Computed values

Crystal	Symmetry	Case	Method	E_form [eV per atom]	observed
norsethite BaMg(CO₃)₂	R3̄c	-	r2SCAN+rVV10	-2.38	formation enthalpy -2351 kJ/mol (298.15 K, temperature dependence of the solubility product)
Sc₃Ni₄Ge₄	Immm	-	DFT-r2SCAN	-0.76	-
Sc₂Co	I4/mmm	spin-paired calculation	DFT-r2SCAN	-0.13	Sc2Co (I4/mcm): formation enthalpy -0.277 eV per atom (give or take 0.02, by direct synthesis calorimetry)
Ag₂HgGeTe₃S	Cm	-	HSE06+D3	-0.13	-
FeNbO4	C2/m	-	DFT-HSE06	-2.36	-
Zr4AlC3	P63/mmc	-	DFT-PBEsol	-0.83	-
YAlO₃	Pnma	-	DFT-HSE06	-3.47	formation enthalpy -1813.4 kJ/mol, or -3.7589 eV/atom (perovskite, 298 K)
Ba3NiO4	R-3c	-	DFT-r2SCAN	-2.37	-